Computed values

compound; space group; case; theory; remark; formation energy [eV per atom]; observed
Ti₃MoCo₄; R3̄m; -; GGA-PBEsol; -; -0.25; -
MoMnGaC; P-3m1; -; GGA-PBEsol; -; -0.20; -
HfSnPtTe₆; Cm; -; r²SCAN; -; -0.48; -
K₂Cu; P6/mmm; -; PET-OMAD-S (machine-learned potential); -; 0.55; -
PtNi3S6; R32; -; r2SCAN+rVV10; -; -0.44; -
AuPt₂CoGe₂; P6̄m2; -; HSE06; doubtful: it includes the strain energy of another functional's geometry; 0.13; -
LuMn₂Sn₂; I4/mmm; -; MS-PBEl; "not the ground state; doubtful: it includes the strain energy of another functional's geometry"; -0.14; -
ZnSiPAs; Cc; -; MACE-MPA-0 (machine-learned potential); -; -0.27; -
Mn₂InTaO₆; R3; -; GGA-PBEsol; -; -1.93; -
HfTa2NbC3; R3m; -; OFR2; doubtful: it includes the strain energy of another functional's geometry; -0.67; -
Al₅GaAs₅Se; P1; -; PET-OMat-S (machine-learned potential); -; -0.24; -
Ir₂RhTe₈; P1̄; -; HSE06; doubtful: it includes the strain energy of another functional's geometry; -0.43; -
Ag₂F₃; R3̄c; relaxed from R3̄; r²SCAN; -; -1.23; -
Sn3Hg3Se2Te4; Cm; -; PET-OMAD-S (machine-learned potential); -; -0.22; -
AgBiSe₂; R3m; -; optPBE-vdW; -; -0.15; AgBiSe2 (P-3m1): formation enthalpy -94.1 kJ/mol (298 K, EMF)
TaCu; P4/mmm; -; r²SCAN; -; 0.14; -
Co₄PdNi; Amm2; -; SOGGA; doubtful: it includes the strain energy of another functional's geometry; 0.05; -
CdSnZn₂Te₄; Ama2; -; OFR2; doubtful: it includes the strain energy of another functional's geometry; -0.30; -
TaMo2; Fd-3m; -; RPA@r2SCAN; -; 0.06; -
CaAg₆Sn₂; P4/mmm; -; HSE06; -; -0.14; -
Cd₂Sn₅S₇; R3m; -; GGA-PBEsol; -; -0.31; -
Ni₃Te₄; R3̄m; -; LDA; doubtful: it includes the strain energy of another functional's geometry; -0.16; -
Ta₂MnRu; P4/mmm; -; SOGGA; -; -0.29; -
Nb2SSeTe2; P3m1; P3m1 order with 27% unlike pairs; MACE-MPA-0 (machine-learned potential); doubtful: it includes the strain energy of another functional's geometry; -0.68; -
Sc₂Y₂GaP₅; R3̄m; -; PET-OMAD-S (machine-learned potential); -; -1.22; -
LiTaO₂; P6̄m2; -; SCAN; doubtful: it includes the strain energy of another functional's geometry; -1.95; -
Ca₂ScBiO₆; Fm3̄m; -; HSE06; -; -2.36; -
Y₆In₂O; Fm3̄m; -; TM; -; -0.96; -
BaSrCa₂Sb₂O; I4mm; -; SevenNet-l3i5 (machine-learned potential); -; -1.66; -
MgCdHg₄Se₂Te₄; C2; -; MACE-MPA-0+D3(BJ) (machine-learned potential); doubtful: it relaxed to a cell whose proportions differ from the given one's by over 8%; -0.26; -
CoCu₆; C2/m; -; GGA-PBEsol; -; 0.07; -
B2 NiHf; Pm3̄m; -; LDA; doubtful: it includes the strain energy of another functional's geometry; -0.42; NiHf (Cmcm): formation enthalpy -96.7 kJ/mol (by direct synthesis calorimetry)